* chalcopyrite GaCuS2: vdW-DF-cx elastic constant C33 114 GPa, elastic constant C44 49.5 GPa, elastic constant C66 50.0 GPa
* mullite-type Mn2BiO5: PBE0 elastic constant C33 290 GPa, elastic constant C44 81.9 GPa, elastic constant C66 71.9 GPa
* paraelectric SbSI: r2SCAN+D3 elastic constant C33 31.9 GPa, elastic constant C44 20.8 GPa, elastic constant C66 8.1 GPa
* phenakite (Be2SiO4): revPBE elastic constant C33 356 GPa, elastic constant C44 84.2 GPa, elastic constant C66 88.1 GPa [observed: C33 = 391 GPa (phenacite, single crystal, 298 K), C44 = 91.4 GPa (phenacite, single crystal, 298 K)]
* antifluorite SnMg2 (space group Fm-3m, no. 225): vdW-DF2 elastic constant C33 57.3 GPa, elastic constant C44 26.5 GPa, elastic constant C66 26.5 GPa [observed: C44 = 36.6 GPa (300 K)]
* goslarite (ZnSO4·7H2O): r2SCAN+D4 elastic constant C33 36.7 GPa, elastic constant C44 12.0 GPa, elastic constant C66 19.6 GPa
* scheelite-type MoBaO4: DFT-LDA elastic constant C33 90.7 GPa, elastic constant C44 29.4 GPa, elastic constant C66 40.8 GPa
* Ca2N (space group R-3m, no. 166): r2SCAN0 elastic constant C33 59.0 GPa, elastic constant C44 3.0 GPa, elastic constant C66 39.9 GPa
* monoclinic ZrO2 (space group P21/c): optB86b-vdW elastic constant C33 213 GPa, elastic constant C44 86.5 GPa, elastic constant C66 129 GPa
* CoCO3 (space group R-3c): BEEF-vdW elastic constant C33 130 GPa, elastic constant C44 40.1 GPa, elastic constant C66 57.8 GPa
* B1 NbC: DFT (PBE) elastic constant C33 662 GPa, elastic constant C44 170 GPa, elastic constant C66 170 GPa [observed: C44 = 150 GPa (rock salt, single crystal)]
* langbeinite-type Tl2Cd2S3O12: r2SCAN+D4 elastic constant C33 64.7 GPa, elastic constant C44 21.0 GPa, elastic constant C66 21.0 GPa [observed: C44 = 19.5 GPa (I (cubic), single crystal, Brillouin scattering)]
* B1 PbSe: PBE+D3 elastic constant C33 136 GPa, elastic constant C44 16.9 GPa, elastic constant C66 16.9 GPa [observed: C44 = 16 GPa (cubic)]
* rock salt EuS: r2SCAN+rVV10 elastic constant C33 152 GPa, elastic constant C44 29.9 GPa, elastic constant C66 29.9 GPa [observed: C44 = 27 GPa (ultrasonic velocity)]
* B2 AlCo: PBE+D3 elastic constant C33 331 GPa, elastic constant C44 158 GPa, elastic constant C66 158 GPa
* B2 TiCo (space group Pm-3m): PBE+D3 elastic constant C33 268 GPa, elastic constant C44 74.3 GPa, elastic constant C66 74.3 GPa [observed: C44 = 68 GPa (rectangular parallelepiped resonance)]
* CoP3 skutterudite: revPBE elastic constant C33 305 GPa, elastic constant C44 110 GPa, elastic constant C66 110 GPa
* TmZn (space group Pm-3m): SCAN elastic constant C33 107 GPa, elastic constant C44 53.5 GPa, elastic constant C66 53.5 GPa [observed: C44 = 52.2 GPa (300 K)]
* CuMnO2 (space group C2/m): rVV10 elastic constant C33 349 GPa, elastic constant C44 29.4 GPa, elastic constant C66 37.8 GPa
* γ-Ge3N4 (space group Fd-3m, no. 227): r2SCAN+rVV10 elastic constant C33 410 GPa, elastic constant C44 245 GPa, elastic constant C66 245 GPa
* c-In2O3: RPBE elastic constant C33 208 GPa, elastic constant C44 52.3 GPa, elastic constant C66 52.3 GPa
* ceria (CeO2) (space group Fm-3m): PBE+D3 elastic constant C33 342 GPa, elastic constant C44 53.6 GPa, elastic constant C66 53.6 GPa [observed: C44 = 60 GPa (fluorite, single crystal, 298 K)]
* calcite-type MgCO3: vdW-DF2 elastic constant C33 146 GPa, elastic constant C44 51.1 GPa, elastic constant C66 86.7 GPa [observed: C33 = 156 GPa (magnesite, 298 K), C44 = 54.8 GPa (ultrasonic), C66 = 93 GPa (Brillouin scattering)]
* cubic Laves phase LaAl2 (space group Fd-3m): rVV10 elastic constant C33 141 GPa, elastic constant C44 42.7 GPa, elastic constant C66 42.7 GPa
* AlZr3 (space group Pm-3m, no. 221): optB88-vdW elastic constant C33 150 GPa, elastic constant C44 72.4 GPa, elastic constant C66 72.4 GPa
* calcite-type MnCO3: vdW-DF3-opt2 elastic constant C33 121 GPa, elastic constant C44 41.5 GPa, elastic constant C66 60.2 GPa [observed: C33 = 133 GPa (Brillouin scattering), C44 = 44.5 GPa (Brillouin scattering), C66 = 66 GPa (Brillouin scattering)]
* Ca(OH)2 (space group P-3m1): revPBE+D3 elastic constant C33 56.0 GPa, elastic constant C44 16.7 GPa, elastic constant C66 36.2 GPa [observed: C33 = 35.4 GPa (single crystal, Brillouin scattering), C44 = 11.4 GPa (single crystal, Brillouin scattering), C66 = 35 GPa (single crystal, Brillouin scattering)]
* Re2C (space group P63/mmc, no. 194): PBE+D3 elastic constant C33 978 GPa, elastic constant C44 266 GPa, elastic constant C66 263 GPa
* γ-CuBr: B3LYP elastic constant C33 45.1 GPa, elastic constant C44 18.2 GPa, elastic constant C66 18.2 GPa [observed: C44 = 14.7 GPa]
* InAs: r2SCAN meta-GGA elastic constant C33 82.3 GPa, elastic constant C44 38.4 GPa, elastic constant C66 38.4 GPa [observed: C44 = 39.59 GPa (single crystal, 293 K)]
* NbSe3 (space group P21/m, no. 11): r2SCAN+rVV10 elastic constant C33 92.6 GPa, elastic constant C44 33.3 GPa, elastic constant C66 18.9 GPa
* ZnO: r2SCANh elastic constant C33 226 GPa, elastic constant C44 40.3 GPa, elastic constant C66 42.5 GPa [observed: C33 = 211 GPa, C44 = 44.1 GPa (zincite, single crystal, 298 K), C66 = 44.3 GPa (hexagonal, class 6mm)]